Computed values

We ran r2SCAN on TiSi3C4 in Pmm2 (+0.5% biaxial strain in the (001) plane) and found that its strain energy E_s is 0.604 meV atom⁻¹ and its average in-plane stress (tensile positive) is 1.747 GPa. We ran BEEF-vdW on FeNi7 in Fm-3m (on the lattice of FePd7) and found that its net magnetic moment μ is 1.01 μB per atom. When Na2TlInBr4 in P2/m (-1.5% uniaxial strain along [100]) is calculated with LDA, the strain energy E_s is 0.315 meV atom⁻¹ and the uniaxial stress σ (positive in tension) is -0.227 GPa. When orthorhombic Al₂InNP₂ in Imm2 is calculated with r2SCAN, the calculated direct band gap is 1.304 eV. We ran PBEsol on tetragonal CuCaGeSi₂ in I4mm and found that its mean atomic volume is 17.3 Å^3/atom. When Nb2AlC in R3m is calculated with optB88-vdW, the calculated band-gap energy is 0.00 eV. Experimentally, Nb2AlC (P63/mmc) has a band gap of 0 eV (a metal, no gap). We ran PBEsol on NbWHfC3 in P3m1 and found that its electronic density of states near the Fermi level (within about 0.2 eV) is 0.467 states/eV per atom, its Hill-averaged shear modulus G_H is 61.56 GPa, its VRH Young's modulus is 168.7 GPa, its elastic constant C11 is 301.1 GPa, its elastic constant C12 is 177.3 GPa and its elastic constant C13 is 170.3 GPa. We ran r2SCAN+rVV10 on tetragonal ZnCd₄S₅ in I4̄m2 and found that its enthalpy of formation is -0.86 eV/atom. We ran r2SCAN on tetragonal Sn₃ZnSr in I4mm (remark: without LO-TO splitting) and found that its highest Γ-point phonon frequency is 179 cm⁻¹. When monoclinic ZnMgHg₄SeTe₅ in Cm is calculated with SevenNet-l3i5 (machine-learned potential), the Hill-averaged shear modulus G_H is 12.76 GPa, the VRH Young's modulus is 34.19 GPa, the Γ-point frequency of the computational cell's topmost phonon branch is 235.5 cm⁻¹, the enthalpy of mixing ΔH_mix from the Cm end members Hg₄Zn₂SeTe₅ and Hg₄Mg₂SeTe₅ is -7.660 meV atom⁻¹, the Hill-averaged Poisson ratio is 0.340 and the v_L (polycrystal) is 2.845 km s⁻¹. We ran HSE06+D3 on trigonal IrOCl in P3m1 and found that its Γ-point frequency of the computational cell's topmost phonon branch is 511.8 cm⁻¹. We ran r2SCAN+D3(BJ) on monoclinic Bi₂BaO₄ in C2/m (under biaxial strain of +2.4% in the (100) plane) (remark: without LO-TO splitting) and found that its highest Γ-point phonon frequency is 672 cm⁻¹.